crystal	space group	case	theory	remark	result	expt.
indium gallium zinc oxide (InGaZnO₄)	Cm, no. 8	-	HSE06	-	threshold energy for strong absorption (10 per micrometer) 4.602 eV; 589 nm reflectivity 9.958 %; real part of the complex refractive index at 589 nm 1.922; extinction coefficient at 589 nm 0.000; real part of the complex refractive index at 193 nm 2.050; extinction coefficient at 193 nm 0.373	-
Y₅ZrN₆	C2/m, no. 12	C dopant on a N site (site 1 of 2), substitution level 1/18	GGA-PBEsol	-	density of states N(E) averaged over approximately EF ± 0.4 eV 0.105 states/eV per atom	-
PtNi₃O₆	R3, no. 146	-	r²SCAN	-	a 4.992 Å; length of lattice vector c 13.49 Å	-
PbCl2	Fm-3m	neutral Pb interstitial, 24-atom cell	rVV10	-	calculated largest spacing between adjacent energy levels near the Fermi level 1.579 eV; calculated gap between the highest occupied and lowest unoccupied levels 0.628 eV	PbCl2 (Pnma): band gap = 4.86 eV (probably a direct gap, at an unstated temperature, from optical spectra, on microcrystals embedded in NaCl)
delafossite PtCoO₂	-	-	AM05+U	-	density of states N(E) averaged over approximately EF ± 0.4 eV 0.205 states/eV per atom	-
Ti₃Ir₂In₃	P6̄2m, no. 189	Nb dopant on a Ti site, substitution level 1/9	r²SCAN	-	density of states N(E) averaged over approximately EF ± 0.4 eV 0.472 states/eV per atom	-
Sc₅PdNi₄(1 1 0) slab	P4/mmm, no. 123	slab thickness = 4.5 Å	HSE06	-	electron work function 3.21 eV	-
Pd4NiAlP	P4/mmm	Zn substituting for Pd, 1 in 16	r²SCAN	-	substitutional energy 0.91 eV	-
AgNbSeS2	Cmc21	-	r²SCAN	-	density of states N(E) averaged over approximately EF ± 0.4 eV 0.090 states/eV per atom; E_mix (ref. AgNbSe₃ and AgNbS₃, both Cmcm) 0.097 meV per atom	-
Sn₃Ge₃Se₄Te₂	Cm, no. 8	-	GGA-PBEsol	-	avg. distance from Se to its 3 NNs 2.798 Å	-
V₂FeGa(1 1 0) slab	Ama2, no. 40	slab thickness = 5.6 Å	GGA-PBEsol	doubtful	density of states N(E) averaged over approximately EF ± 0.2 eV 1.035 states/eV per atom; spin polarization P close to the Fermi level -4.93 %; largest on-site spin moment 1.538 Bohr magnetons	-
Sr2CaMg3	P4/mmm	-	MACE-MPA-0 (machine-learned potential)	-	modulus of rigidity (Hill average) 13.85 GPa; Young's modulus (Voigt–Reuss–Hill average) 34.01 GPa; elastic constant C11 30.90 GPa; elastic constant C12 16.20 GPa; elastic constant C13 15.73 GPa; elastic constant C33 30.46 GPa	-